First-principles data

| formula | space group | case | method | remark | result | measured |
|---|---|---|---|---|---|---|
| rhombohedral praseodymium aluminate(11-20) | - | 5.3 Å slab | DFT (PBEsol) | - | mean distance to the nearest neighbour 1.930 Å; distance between the film's outermost nuclei 4.561 Å; shortest distance between two atoms 1.819 Å | - |
| CaLaS2 | P4/mmm | - | optB88-vdW | - | density of states within about 0.2 eV of the Fermi level 0.281 states/eV per atom; mean Fermi velocity 8.245 10⁵ m/s | - |
| InAl3PAs3 | P3m1, trigonal | neutral H_i, calculated in a cell of 48 atoms | r2SCAN meta-GGA | - | net spin moment of the cell 1 μB; largest spin moment on one atom 0.077 μB | - |
| rutile MoO2 | P42/mnm | - | SevenNet-l3i5 (machine-learned potential) | - | volume 12.2 Å³/atom | volume 11.02 Å³/atom (diffraction) |
| Sr3CoRh2Ir3Ge6 | F222 | - | MS-PBEl | - | density of states within about 0.4 eV of the Fermi level 0.316 states/eV per atom | - |
| Ge2Si5C | Amm2, orthorhombic | neutral O_i, 32-atom supercell, referenced to the pure elements | DFT (PBEsol) | - | formation energy -3.16 eV | - |
| Mn6Al2GaB6 | C2/m | - | SevenNet-l3i5 (machine-learned potential) | - | formation energy -0.47 eV/atom | - |
| BaBOF3 | P21/c | Ge substituting for B, 1 in 8 | DD-RSH-CAM | - | calculated gap between filled and empty levels 5.206 eV; net spin moment of the cell 1 μB; largest spin moment on one atom 0.171 μB | - |
| Y2Rh2Zn(010) | Immm, orthorhombic | 11.6 Å slab | optB86b-vdW | - | work function 3.67 eV | - |
| Ti4VN4 | I4/m | - | TM | doubtful: it includes the strain energy of another functional's geometry | formation energy -1.63 eV/atom | - |
| PbCo2F6 | P-31m, trigonal | neutral Pb_i, calculated in a cell of 27 atoms | r2SCAN meta-GGA | - | net spin moment of the cell 18 μB; largest spin moment on one atom 2.675 μB | - |
| HgS | P42/mnm | - | PET-OMAD-S (machine-learned potential) | - | volume 26.6 Å³/atom | HgS (F-43m): volume 25.05 Å³/atom (diffraction) |
| Ti2In5 | P4/mbm, tetragonal | - | r2SCAN meta-GGA | - | lattice constant a 10.03 Å; lattice constant c 2.988 Å | a = 10.004, c = 2.998 Å (single crystal, X-ray diffraction) |
| V7Ru | I4/mmm | (100) surface, 4.2 Å film | HSE12 | - | calculated band gap 0.00 eV | - |
| ZrSnS3Se | Cm, monoclinic | - | HSE12s | - | density of states within about 0.4 eV of the Fermi level 0.042 states/eV per atom | - |
| BaSr4Ca8 | C2/m | (001) surface, 16.4 Å film | r2SCAN meta-GGA | - | work function 2.52 eV | - |